Simulation summary

NiGa2SnO6 [P-6m2] was studied in r2SCAN meta-GGA, where its density of electronic states g(E) within roughly 0.2 eV on either side of the Fermi level equals 0.110 states/eV per atom.

A sheet of WSSe (+1% biaxial strain in its plane) was studied in GFN1-xTB (tight binding), where its ΔE vs. the undeformed cell equals 2.420 meV per atom and its average in-plane stress (tensile positive) equals 1.249 N/m.

Na7MnAs4 [P-42m] (at 1 GPa) was studied in DFT (PBE), where its maximum spin magnetic moment on a single atom equals 2.703 Bohr magnetons.

orthorhombic SnZnCSe [I2₁2₁2₁] (uniaxial strain ε = -0.75% along [010]) was studied in PBEsol+U, where its volume per atom equals 18.7 Å³ per atom.

Within DFT-LDA, CdI2-type HfS₂ (-1% equibiaxial strain in (0001)) is found to have a volume per atom of 20.4 Å³ per atom.

SnGeO4 [Cmmm] (+0.8% uniaxial strain along [100]) was studied in PET-MAD-S 1.6+D3(BJ) (machine-learned potential), where its ΔE vs. the undeformed cell equals 0.790 meV per atom and its axial stress under uniaxial loading (tensile positive) equals 2.962 GPa.

Within PBEsol+D3(BJ)+SOC, AlGaNSb [Pc] is found to have a density of electronic states g(E) within roughly 0.4 eV on either side of the Fermi level of 0.129 states/eV per atom.

rhombohedral SrGeS₃ [R32] was studied in DFT (PBEsol) (remark: doubtful: it includes the strain energy of another functional's geometry), where its ΔHf equals -0.79 eV atom⁻¹.

monoclinic NbTaAlYO₈ [P2] (cell parameters taken from YScTaNbO₈) was studied in r2SCAN meta-GGA, where its hole conductivity effective mass (directional harmonic mean) equals 1.936 m0.

Within MACE-MPA-0+D3(BJ) (machine-learned potential), Sb2WO6 [Aea2] (-2% biaxial strain in the (001) plane) (remark: doubtful: it relaxed to a cell whose proportions differ from the given one's by over 8%) is found to have a ΔE vs. the undeformed cell of 6.383 meV per atom and an average in-plane normal stress (+ tensile, − compressive) of -3.736 GPa.

Within PBE0, 4H-Si [P63/mmc] (+3% biaxial strain in the (11-20) plane, other dimensions held) is found to have a computed bandgap energy of 1.70 eV. As measured, unstrained Si (adamantine, Fd-3m) has a band gap of 1.12 eV (300 K).

orthorhombic Ni₂FeMn [Pmmm] was studied in MEAM (force field), where its volume per atom equals 11.6 Å³ per atom.

orthorhombic CuPd₃ [Cmmm] (cell parameters taken from Ni₃Cu) was studied in WC (remark: doubtful), where its mean magnitude of the group velocity on the Fermi surface equals 4.601 10⁵ m/s.

monoclinic WTiNb₂O₈ [Cm] (P = 6 GPa) was studied in DFT (PBEsol), where its density of electronic states g(E) within roughly 0.4 eV on either side of the Fermi level equals 0.286 states/eV per atom.

Within HSE06 hybrid DFT, trigonal HgSe [P3₂21] is found to have a computed bandgap energy of 1.95 eV. As measured, HgSe (F-43m) has a band gap of 0.0 eV (zero-gap material).

Within DFT (PBE), MnCoB2 [Pmn21] (+2.4% uniaxial strain along [001], other dimensions held) is found to have a net spin moment of 0.50 μB/atom. In the lab, unstrained Co0.5Mn0.5B (alloy, Pnma) shows a saturation moment per atom of 0.4245 μB (VSM).